ClH$_3$O$_3$Zn$_2$ in Pnma / DFT (r2SCAN) / heat of formation: -1.32 eV per atom
InLa$_4$SeTe$_2$ in P2/m / r2SCAN+rVV10 / heat of formation: -1.62 eV per atom
Ba$_2$N$_3$P in Cmce / r2SCAN shifted to the HSE06 gap / a-axis refractive index at 589 nm: 2.35 / refractive index n$_b$ at 589 nm: 2.40 / refractive index at 589 nm for light polarized along c: 2.44
PdSnZr in Pnma / DFT (r2SCAN) / volume: 19.8 Å^3/atom [experiment: PdSnZr (F-43m): volume = 21.05 Å³/atom (diffraction)]
Zr2FeCo3 in P63/mmc / DFT (r2SCAN) / plasma frequency: 1.76 eV / rms Fermi velocity ⟨v_F²⟩^(1/2): 1.48 ×10⁵ m/s / ρ$_0$ × λ: 26.2 ×10⁻¹⁶ Ω m² / minimum plasma energy ħω_p: 1.60 eV / maximum plasma energy ħω_p: 2.04 eV / electrical resistivity times electron mean free path (ρ·λ) for transport along the best axis: 21.1 ×10⁻¹⁶ Ω m²
CoO$_{24}$P$_6$Sn$_2$Ti$_3$ in P1 / r2SCAN+U / E$_{VBM}$ − E$_{VBM}$(opposite spin): 0.44 eV / absolute difference between majority- and minority-spin CBM energies: 0.00 eV
F$_6$LaRh in Fm-3m / DFT (r2SCAN) / band gap pressure coefficient: 35.0 meV/GPa / calculated bandgap volume deformation potential α$_V$: -2.93 eV / calculated direct-gap volume deformation potential a$_V$: -2.94 eV / bulk modulus −V(∂P/∂V): 83.5 GPa
GaRu$_5$Si$_2$Zr$_2$ in P4/mbm / DFT (r2SCAN) / 4d-projected electron count per Zr site in the occupied bands: 2.8 / mean energy of the filled zirconium 4d states measured from the Fermi level: -2.62 eV / 4d-projected electron count per Ru site in the occupied bands: 7.5 / mean energy of the filled ruthenium 4d states measured from the Fermi level: -2.60 eV / 4s-projected electron count per Ga site in the occupied bands: 1.1 / mean energy of the filled gallium 4s states measured from the Fermi level: -7.06 eV
F$_8$In$_2$Ra in C2/m / DFT (r2SCAN) / principal component of the electric field gradient at the radium site: 5.33 ×10²¹ V/m² / radium electric field gradient (EFG) asymmetry parameter: 0.21 / principal component of the electric field gradient at the indium site: 2.36 ×10²¹ V/m² / indium electric field gradient (EFG) asymmetry parameter: 0.58 / magnitude of the In quadrupole coupling constant: 44.0 MHz / highest-frequency In NQR line: 7.13 MHz
GaPtYZn$_2$ in Imm2 / DFT (r2SCAN) / bare intraband plasma frequency ħω_p: 6.02 eV / minimum unscreened plasma energy over polarizations: 5.36 eV / lowest bulk plasmon energy: 13.63 eV / −Re(ε)/Im(ε) at a wavelength of 633 nm: 0.98 / solar absorptance of an opaque sample: 33 % / daylight transmission at 10 nm thickness: 39 %
HfSe$_4$Sr$_2$ in Pbam / r2SCAN+rVV10 / energy above the ground-state hull: 39 meV atom⁻¹ / cohesive energy: 5.04 eV per atom / mass per unit volume: 5.70 g/cm³ / ΔE$_f$ with SOC: -1.986 eV per atom
CoMnTiV in P4mm / r2SCAN + SOC / spin magnetization: 0.25 T